DFT results

Q: What does PBE give for VNbO4 (Pmma) (+3% uniaxial strain along [010])?
A: The length of lattice vector a is 6.224 angstrom, the b is 4.091 angstrom, the c lattice constant is 8.511 angstrom, the density is 3.185 g/cm³, the average nearest-neighbor distance ⟨dNN⟩ is 1.875 angstrom and the min. V–1NN distance is 1.786 angstrom.

Q: What does PBE give for Ta₆Co₁₆Si₇ G phase?
A: The length of lattice vector a is 11.16 angstrom.
Experimentally, it has a = 11.198 Å (Mg6Cu16Si7 type).

Q: What does PBE give for a sheet of InGaSSe?
A: The length of lattice vector a is 3.864 angstrom, the average nearest-neighbor distance ⟨dNN⟩ is 2.525 angstrom and the geometric thickness (center to center of the outermost atoms) is 5.020 angstrom.

Q: What does PBEsol give for Ca₃SbN (Pm-3m)?
A: The length of lattice vector a is 4.802 angstrom, the density is 3.839 g/cm³, the average nearest-neighbor distance ⟨dNN⟩ is 2.600 angstrom, the min. N–1NN distance is 2.401 angstrom and the largest N–ligand distance in the first coordination shell is 2.401 angstrom.
When it is measured, a = 4.854 Å (cubic antiperovskite).

Task: estimate the PBEsol result for TiSeO₄ (P2/m) (at a pressure of 7.5 GPa).
Answer: length of lattice vector a 4.597 angstrom, b 3.000 angstrom, c lattice constant 4.588 angstrom, density 5.008 g/cm³, average nearest-neighbor distance ⟨dNN⟩ 1.951 angstrom and average nearest-neighbor distance at the 6-coordinate Ti site 1.948 angstrom

Task: estimate the PBEsol result for RbZn₄As₃ (rubidium zinc arsenide) (P4/mmm).
Answer: length of lattice vector a 4.123 angstrom, c lattice constant 10.27 angstrom, density 5.440 g/cm³ and average nearest-neighbor distance ⟨dNN⟩ 2.644 angstrom
Experimentally, it has a = 4.171, c = 10.355 Å (200 K, diffraction).

Task: estimate the PBE result for TaNbAsP (Imm2) (-1% uniaxial strain along [100]).
Answer: length of lattice vector a 3.341 angstrom, b 3.448 angstrom, c lattice constant 11.61 angstrom, density 9.427 g/cm³, average nearest-neighbor distance ⟨dNN⟩ 2.557 angstrom and min. Ta–1NN distance 2.565 angstrom

Q: What does PBE give for Dy₂Sm₂Mn₁₃C₄ (dysprosium samarium manganese carbide) (Cmmm)?
A: The length of lattice vector a is 12.32 angstrom, the b is 12.52 angstrom and the c lattice constant is 3.923 angstrom.

Task: estimate the r²SCAN result for intermetallic Na₉Sn₄ (Cmcm) (biaxially strained by +1% in the (001) plane).
Answer: length of lattice vector a 5.442 angstrom, b 9.437 angstrom, c lattice constant 28.85 angstrom, density 3.057 g/cm³, average nearest-neighbor distance ⟨dNN⟩ 3.125 angstrom and min. Na–1NN distance 3.135 angstrom
In the lab, Na9Sn4 (Cmcm) shows a = 5.42, b = 9.39, c = 29.62 Å (diffraction, on the paper's own axes).

Q: What does PBE give for Pb2TiSnO6 (P4/mmm) (at 3 GPa)?
A: The length of lattice vector a is 4.035 angstrom, the c lattice constant is 8.014 angstrom, the density is 8.615 g/cm³, the average nearest-neighbor distance ⟨dNN⟩ is 2.144 angstrom, the min. Pb–1NN distance is 2.787 angstrom and the largest Pb–ligand distance in the first coordination shell is 2.901 angstrom.

Task: estimate the PBE+U result for BiFePbO5 (C2/m).
Answer: length of lattice vector a 11.86 angstrom, b 6.011 angstrom, c lattice constant 6.738 angstrom and conventional-cell β 96.50 °

Task: estimate the PBEsol result for wurtzite InP (biaxially strained by -3% in the (11-20) plane).
Answer: length of lattice vector a 4.081 angstrom, c lattice constant 6.599 angstrom, density 4.952 g/cm³, average nearest-neighbor distance ⟨dNN⟩ 2.505 angstrom, min. P–1NN distance 2.505 angstrom and largest P–ligand distance in the first coordination shell 2.526 angstrom
Experimentally, InP (P63mc) has a = 4.142, c = 6.801 Å (nanostructure, X-ray diffraction). Experimentally, unstrained InP (F-43m) has a density of 4.784 g/cm³.

Task: estimate the PBEsol result for Co₂Ni₂As₃P (Pmm2) (at a pressure of 20 GPa).
Answer: length of lattice vector a 3.414 angstrom, b 4.774 angstrom, c lattice constant 5.880 angstrom, density 8.508 g/cm³ and average nearest-neighbor distance ⟨dNN⟩ 2.263 angstrom

Q: What does PBEsol give for 6H-ZnS?
A: The length of lattice vector a is 3.787 angstrom, the c lattice constant is 18.59 angstrom, the density is 4.205 g/cm³, the average nearest-neighbor distance ⟨dNN⟩ is 2.320 angstrom, the min. Zn–1NN distance is 2.319 angstrom and the largest Zn–ligand distance in the first coordination shell is 2.325 angstrom.
In the lab, it shows a = 3.82, c = 18.71 Å (6H) and a density of 4.099 g/cm³ (6H).

Task: estimate the PBE result for WTi2SnS8 (C2/m) (+1% uniaxial strain along [001]).
Answer: length of lattice vector a 11.74 angstrom, b 6.929 angstrom, c lattice constant 7.522 angstrom, density 4.212 g/cm³, average nearest-neighbor distance ⟨dNN⟩ 2.440 angstrom and min. Ti–1NN distance 2.429 angstrom

Q: What does PBE+D3(BJ) give for TaW3S8 (Cm) (-2% biaxial strain in the (100) plane)?
A: The length of lattice vector a is 12.10 angstrom, the b is 3.135 angstrom, the c lattice constant is 10.87 angstrom, the density is 8.051 g/cm³, the average nearest-neighbor distance ⟨dNN⟩ is 2.400 angstrom and the min. Ta–1NN distance is 2.426 angstrom.

Task: estimate the PBE+U result for LiAlMnO4 (Pnma).
Answer: length of lattice vector a 9.356 angstrom, b 2.867 angstrom and c lattice constant 10.02 angstrom

Q: What does PBE give for HfNbN₂ (hafnium niobium nitride) (C2/m) (ε_[100] = +1.2%, uniaxial)?
A: The length of lattice vector a is 12.39 angstrom, the b is 3.059 angstrom, the c lattice constant is 5.323 angstrom, the density is 10.99 g/cm³, the average nearest-neighbor distance ⟨dNN⟩ is 2.229 angstrom and the min. Hf–1NN distance is 2.237 angstrom.

Task: estimate the PBE result for WZ GaAs (biaxially strained by -1.2% in the (0001) plane).
Answer: length of lattice vector a 4.001 angstrom, c lattice constant 6.700 angstrom, density 5.171 g/cm³, average nearest-neighbor distance ⟨dNN⟩ 2.464 angstrom, min. Ga–1NN distance 2.464 angstrom and largest Ga–ligand distance in the first coordination shell 2.492 angstrom
As measured, unstrained GaAs (P63mc) has a = 3.989, c = 6.564 Å (powder). As measured, unstrained GaAs (zincblende, F-43m) has a density of 5.32 g/cm³ (300 K).

Task: estimate the r²SCAN result for intermetallic Ru₅Pt₃ (P-6m2) (biaxially strained by +1.6% in the (0001) plane).
Answer: length of lattice vector a 2.769 angstrom, c lattice constant 17.50 angstrom, density 15.58 g/cm³, average nearest-neighbor distance ⟨dNN⟩ 2.659 angstrom, min. Pt–1NN distance 2.731 angstrom and largest Pt–ligand distance in the first coordination shell 2.857 angstrom

Q: What does PBE+U give for Tl₂MnAlO₄ (thallium manganese aluminum oxide) (Imma)?
A: The length of lattice vector a is 6.332 angstrom, the b is 7.172 angstrom and the c lattice constant is 9.442 angstrom.

Task: estimate the PBEsol result for γ-CuBr (F-43m) (-1% uniaxial strain along [111]).
Answer: length of lattice vector a 5.577 angstrom, density 5.494 g/cm³, average nearest-neighbor distance ⟨dNN⟩ 2.414 angstrom, min. Br–1NN distance 2.414 angstrom and largest Br–ligand distance in the first coordination shell 2.418 angstrom
When unstrained CuBr (F-43m) is measured, the density is 5.1 g/cm³. When unstrained CuBr (γ, F-43m) is measured, a = 5.69 Å (298 K).

Q: What does PBE give for Dy2TbCoAu2 (P21/m)?
A: The length of lattice vector a is 5.622 angstrom, the b is 4.525 angstrom, the c lattice constant is 10.76 angstrom and the conventional-cell β is 97.40 °.

Q: What does PBEsol give for La2ZnTiO6 (Fm-3m)?
A: The length of lattice vector a is 7.816 angstrom, the density is 6.775 g/cm³ and the average nearest-neighbor distance ⟨dNN⟩ is 2.090 angstrom.